DFT results

1. Sc2RbCsSe4 (space group C2/m, monoclinic), -0.5% uniaxial strain along [001]: SevenNet-0 (machine-learned potential) volume 29 Å³ per atom
2. SnGeS4 (space group P-3m1): rev-vdW-DF2 volume 21 Å³ per atom
3. Ni6MoSi6 (space group P6/mmm): r2SCAN+rVV10 volume 12 Å³ per atom
4. HfSi5N8 (space group I-4, tetragonal), +0.8% uniaxial strain along [001]: DFT-PBEsol volume 10 Å³ per atom
5. NbTaO5 (space group I4mm, tetragonal): DFT-PBEsol volume 19 Å³ per atom
6. ordered Mg0.5Hg0.5Se (space group R3m, rhombohedral): DFT-PBEsol volume 28 Å³ per atom
7. RhCo (space group R-3m): CHGNet 0.3.0 (machine-learned potential) volume 13 Å³ per atom
8. Co7NiP4 (space group Pm): DFT-PBE volume 11 Å³ per atom
9. Si5Ge2CSn2 (space group Imm2), at 3 GPa: DFT-PBEsol volume 20 Å³ per atom
10. ordered In0.5Ga0.5N (space group Cm, monoclinic): DFT-PBEsol volume 13 Å³ per atom
11. B3 AlP: GFN1-xTB (tight binding) volume 22 Å³ per atom
12. anti-NiAs-type NbN, at 5 GPa: DFT (r2SCAN) volume 11 Å³ per atom [experiment: NbN (P63/mmc) at ambient pressure: volume 10.55 Å³/atom (diffraction)]
13. Hf (space group Fm-3m): rev-vdW-DF2 volume 22 Å³ per atom [experiment: Hf (P63/mmc): volume 22.38 Å³/atom (diffraction)]
14. Sn2HfBa3O9 (space group P4/mmm, tetragonal): DFT-PBEsol volume 14 Å³ per atom
15. TiGeSi (space group Fdd2), at 4.5 GPa: PET-OMAD-S (machine-learned potential) volume 14 Å³ per atom
16. AlScAg2O4 (space group P-6m2, hexagonal): DFT-PBE volume 13 Å³ per atom